Simulation summary

In1 N6 Sc2 Y3 in Cmmm, No. 65 | DFT-PBEsol (remark: without LO-TO splitting) | highest zone-center phonon frequency 544 cm⁻¹
Ag₃PS₄ (silver tetrathiophosphate) in Pmn2₁, No. 31 | SCAN+rVV10 | calculated band gap 1.52 eV [measured: optical gap = 2.43 eV (at room temperature, by diffuse reflectance)]
Ge7 Si4 Sn3 in Imm2, No. 44, lead substituting for silicon (Pb_Si) (site 4 of 4), 1 out of 8 | DFT-r2SCAN | substitution energy 0.51 eV
SiO₂ (silicon dioxide) in P6₃22, No. 182, lead substituting for silicon (Pb_Si), 1 out of 12 | r2SCAN+rVV10 (remark: doubtful: the cell isn't fully relaxed) | substitution energy 7.93 eV